Calculated properties

Fe4Co2PdNi3 (space group Amm2) by PBEsol → volume 11.2 Å³/atom
RbMgAs (space group P4/nmm) by PBEsol+D3(BJ) → volume 26.6 Å³/atom
SrCd4Mg (space group P4/mmm) by PBEsol → volume 23.9 Å³/atom
CoCuP (space group F-43m) by optPBE-vdW → volume 12.7 Å³/atom
W2Ru3Ni (space group Cm) by r2SCAN → volume 13.9 Å³/atom
CaMgPd2Si2 (space group P-3m1) by PET-OMAD-S (machine-learned potential) → volume 17.8 Å³/atom
trirutile Cr2TeO6, ferromagnetic order by r2SCAN → volume 10.4 Å³/atom; vs observed: Cr2TeO6 (P42/mnm): volume 10.35 Å³/atom (diffraction)
K2HgSe2 (space group C2/m) by r²SCAN+D4 → volume 36.5 Å³/atom